Calculated properties

We ran DFT-PBE on silver tin diselenide (#166) and found that its DOS near E_F (about ±0.4 eV) is 0.276 states/eV per atom. When Mn2P2O7 (C2/m) is measured, the volume is 11.45 Å³/atom (diffraction). When thortveitite-type Mn2P2O7 (C2/m) is calculated with DFT-PBEsol (remark: not the ground state), the atomic volume is 11 Å^3/atom. When a (110)-oriented surface of CdO2Zn (#123) (4.6 Å film) is calculated with DFT-r2SCAN, the E_vac − E_CBM is 4.3 eV. We ran r2SCAN+rVV10 on AlO6Pr2Ti (#148) (remark: doubtful: the cell isn't fully relaxed) and found that its formation enthalpy is -3.7 eV/atom.